compound, space group, case, functional, remark, theoretical E_gap [eV], experiment
tetragonal Na2InGaS4, I-4, -, HISS, -, 3.87, -
Si, Ia-3, "+2.4% uniaxial strain along [111], other dimensions held", GFN1-xTB (tight binding), -, 0.00, "unstrained Si (BC8, Ia-3): band gap 0.03 eV (direct)"
PtAu2, I4/mmm, -, PBEsol, -, 0.00, -
orthorhombic AlBNP, Pmm2, -2.4% uniaxial strain along [001], PBEsol, -, 0.00, -
TePBr, P3m1, -, r²SCAN+D3(BJ), -, 0.90, -
monoclinic Pb2Cd2S3Te, Pm, +3% uniaxial strain along [010], r2SCAN, -, 1.35, -
monoclinic Ti4MoWC4, Pm, -, TPSS, -, 0.00, -
triclinic Mo3WO12, P1, -, HISS, -, 3.45, -
tetragonal BaYF5, P4/mmm, -1.5% biaxial strain in the (001) plane, HISS, -, 9.67, -
tetragonal Cu2CaGeTe4, I-42m, -1.6% biaxial strain in the (100) plane, HSE06, -, 1.36, -
cubic Cu3Ga, Fm-3m, -, HISS, -, 0.00, -
CaCl2, R-3m, -, r²SCAN+D4, -, 5.81, "CaCl2 (Pnnm): band gap 10.5 eV (single crystal, XPS and quantum yield)"
tetragonal LaAgSi, I-4m2, -, PBEsol, -, 0.00, -
InGa2AlP4, Cm, -, HSE06, -, 2.17, -
tetragonal NbTi3Ge2, I4mm, -, LDA, -, 0.00, -
SrCo2Ge2, Fmmm, -, HSE06, -, 0.00, -
monoclinic Ga2AlB2P5, Cm, -, LDA, -, 0.30, -
hexagonal NaGeN, P63mc, -, LDA, -, 1.66, -
orthorhombic Ta3Ir5, Amm2, at 12 GPa, LDA, -, 0.00, -
tetragonal Ba2ZrTiN4, P4mm, -1.2% biaxial strain in the (001) plane, HSE06, -, 1.96, -
orthorhombic boron monosulfide (BS), Fmm2, -, r²SCANh, -, 2.85, "BS (rhombohedral (r-BS), R-3m): optical gap 3.1 eV (powder, absorption onset at 400 nm, p-type, UV-vis absorption)"
Sn7Si, R3m, +1.5% biaxial strain in the (11-20) plane, r2SCAN, -, 0.00, -
trigonal ZrTi2Te6, P-31m, -, BEEF-vdW, -, 0.00, -
orthorhombic NbCoPd, Imm2, -, vdW-DF-C09, -, 0.00, -
rhombohedral Sc2ZnGeO6, R3, +3.6% shear strain between [11-20] and [1-100], DD-PBE0, -, 5.82, -
L-Mg2NF, -, -1% biaxial strain in the (110) plane, HSE06@PBE, -, 3.57, -
hexagonal-diamond Ge, P63/mmc, +2.4% biaxial strain in the (0001) plane, LDA, -, 0.00, -
cubic AuZn, P213, -, PBEsol, -, 0.00, "AuZn (CsCl type, Pm-3m): band gap 0 eV (a metal, no gap)"
tetragonal V2Se, P4/nmm, -, HSE03+SOC, -, 0.00, -
triclinic Bi4O7, P-1, -, HSE06, -, 2.19, "band gap 1.82 eV (powder, UV-vis diffuse reflectance)"
rhombohedral HfSH2, R3m, -, PBEsol, doubtful, 0.36, -
GeS2, Pna21, on the lattice of SiS2, HSE06, -, 3.36, unstrained GeS2 (phase not stated): band gap 3.4 eV